Calculated properties

1. Co4InBi intermetallic (space group P-6m2, no. 187), at 3 GPa: GGA-PBEsol calculated energy band gap 0.00 eV
2. yttrium indium nitride (Y3InN4) (space group Pm-3m, no. 221), on the lattice of Sc3InN4: r²SCAN polycrystalline shear modulus in the Voigt-Reuss-Hill approximation 177.2 GPa, Young's modulus (Voigt–Reuss–Hill average) 456.6 GPa, C11 734.2 GPa, C12 172.9 GPa, C44 129.1 GPa
3. lithium hydride (space group Fm-3m, no. 225), +1% biaxial strain in the (001) plane: GW (G0W0@PBE) calculated smallest valence-to-conduction band gap at the same k-point 4.829 eV
4. CdZnSeTe (space group P3m1, no. 156), -0.8% uniaxial strain along [11-20]: GGA-PBEsol lowest optical-branch frequency at the BZ center (negative for an imaginary mode) 37.92 cm^-1
5. MgZnGe2O6 (space group R3): MACE-MPA-0 (machine-learned potential) formation energy per atom -1.92 eV/atom
6. stannite-type Cu2HgGeS4, -2% biaxial strain in the (001) plane: SevenNet-0 (machine-learned potential) ΔE vs. the undeformed cell 3.629 meV atom⁻¹, average in-plane normal stress (+ tensile, − compressive) -1.413 GPa
7. MnH2O2 (space group P-3m1, no. 164), on the lattice of MgH2O2: LDA K_0 101 GPa [expt.: MnH2O2 (CdI2-type layered hydroxide, P-3m1): bulk modulus = 37 GPa (high-pressure powder XRD)]
8. AgSn (space group Pmmn): LDA DOS near E_F (about ±0.2 eV) 0.399 states/eV per atom, average Fermi velocity 9.149 10⁵ m/s
9. Zn2SSe (space group R3m): Stillinger-Weber (force field) volume per atom 21.4 Å³ per atom
10. Cd3ZnTe2Se2 (space group Amm2, no. 38), -3.6% uniaxial strain along [001], other dimensions held: vdW-DF-cx CBM effective mass 0.07 m_e
11. Hf2CdP2 (space group P4mm), at 10 GPa: GGA-PBEsol volume per atom 20.8 Å³ per atom
12. Pb2SnTiO6 (space group P4mm): GGA-PBEsol volume per atom 13.0 Å³ per atom
13. titanium rhenium sulfide (TiReS4) (space group P-6m2, no. 187): rev-vdW-DF2 density ρ 5.487 g/cc, mean nearest-neighbour distance 2.415 Å, unit-cell parameter a 3.284 Å, c lattice constant 11.74 Å, ⟨d_NN⟩ (S site, 3-fold coordination) 2.415 Å
14. ScSb3Se2Te4 (space group R3m, no. 160): PBE+D3(BJ) reciprocal of the direction-averaged inverse hole effective mass 0.264 m_e
15. orthorhombic perovskite potassium niobium oxide, +1.5% shear strain between [100] and [010]: GGA-PBEsol lowest optical-branch frequency at the BZ center (negative for an imaginary mode) -47.94 cm^-1, direction-averaged optical dielectric constant 5.581, zero-frequency electronic refractive index (directional average) 2.362 [expt.: unstrained KNbO3 (Amm2): electronic permittivity = 4.69, refractive index = 2.33 (at 633 nm)]
16. α-cristobalite SiO2 (space group P41212), -1.2% uniaxial strain along [100]: r²SCAN volume per atom 14.2 Å³ per atom [expt.: unstrained SiO2 (P41212): volume = 14.40 Å³/atom (338 K, diffraction)]
17. LuH3O3 (space group P63, no. 173), +3% biaxial strain in the (11-20) plane, other dimensions held: GGA-PBEsol (remark: doubtful: a control may not isolate what it is meant to, or may not be quite as described) calculated energy band gap 3.49 eV
18. mercury tin selenide (Hg2SnSe4) (space group I-4, no. 82), -2% biaxial strain in the (001) plane: LDA unit-cell parameter a 5.614 Å, c lattice constant 11.68 Å, density ρ 7.540 g/cc, mean nearest-neighbour distance 2.575 Å, smallest first-neighbour distance of selenium 2.548 Å, longest Se–neighbour distance in the first coordination sphere 2.646 Å [expt.: unstrained Hg2SnSe4 (thiogallate (defect chalcopyrite), I-4): density = 7.13 g/cm³ (calculated from lattice parameters, X-ray); unstrained Hg2SnSe4 (I-4): a = 5.779, c = 11.558 Å]
19. Ga2PN (space group R3m, no. 160): GGA-PBE volume per atom 16.2 Å³ per atom
20. ZrMg2 intermetallic (space group Fd-3m, no. 227): MACE-MPA-0 (machine-learned potential) formation energy per atom 0.12 eV/atom
21. InAl3N4 (space group P3m1), -0.5% biaxial strain in the (0001) plane: GGA-PBE volume per atom 11.9 Å³ per atom
22. CaZnSeTe (space group P3m1, no. 156): GGA-PBEsol CBM effective mass 0.13 m_e
23. calcium lanthanum gold silicide (CaLaAuSi3) (space group Amm2, no. 38), -1.5% biaxial strain in the (001) plane: CHGNet 0.3.0 (machine-learned potential) ΔE vs. the undeformed cell 1.386 meV atom⁻¹, average in-plane normal stress (+ tensile, − compressive) -0.690 GPa
24. cubic La2MnCoO6: PET-OMat-S (machine-learned potential) v_L (polycrystal) 6.146 km/s, polycrystalline transverse sound velocity 2.976 km/s, Debye characteristic temperature from elastic data 435.9 K
25. manganese zirconium oxide (MnZrO3) (space group R-3, no. 148), -0.8% uniaxial strain along [1-100]: GGA-PBEsol (remark: doubtful) reciprocal of the direction-averaged inverse hole effective mass 4.989 m_e
26. FeCoGa2 (space group P4/mmm): GGA-PBEsol total magnetic moment per atom 0.09 μB/atom
27. Tl2Ga2SeTe3 (space group Fmm2): MACE-MPA-0 (machine-learned potential) volume per atom 31.7 Å³ per atom
28. WTiSi2 (space group Imm2): GGA-PBEsol unit-cell parameter a 3.086 Å, lattice constant b 7.842 Å, c lattice constant 4.768 Å, density ρ 8.285 g/cc, mean nearest-neighbour distance 2.565 Å, smallest first-neighbour distance of tungsten 2.562 Å
29. NbSiC2 (space group P63mc, no. 186): SevenNet-0 (machine-learned potential) (remark: doubtful: it relaxed to a cell whose proportions differ from the given one's by over 8%) volume per atom 12.1 Å³ per atom
30. lanthanum hexaboride (space group Pm-3m, no. 221): GGA-PBEsol unit-cell parameter a 4.131 Å, density ρ 4.800 g/cc, mean nearest-neighbour distance 1.847 Å, smallest first-neighbour distance of lanthanum 3.035 Å, longest La–neighbour distance in the first coordination sphere 3.035 Å [expt.: a = 4.155 Å (294 K), density = 4.76 g/cm³]
31. Zr3TiZnAl3 intermetallic (space group Pm, no. 6): PW91 (remark: doubtful: it includes the strain energy of another functional's geometry) formation energy per atom -0.38 eV/atom
32. ZnAl2P2I2 (space group C2, no. 5), -1% biaxial strain in the (001) plane: MACE-MPA-0 (machine-learned potential) volume per atom 29.3 Å³ per atom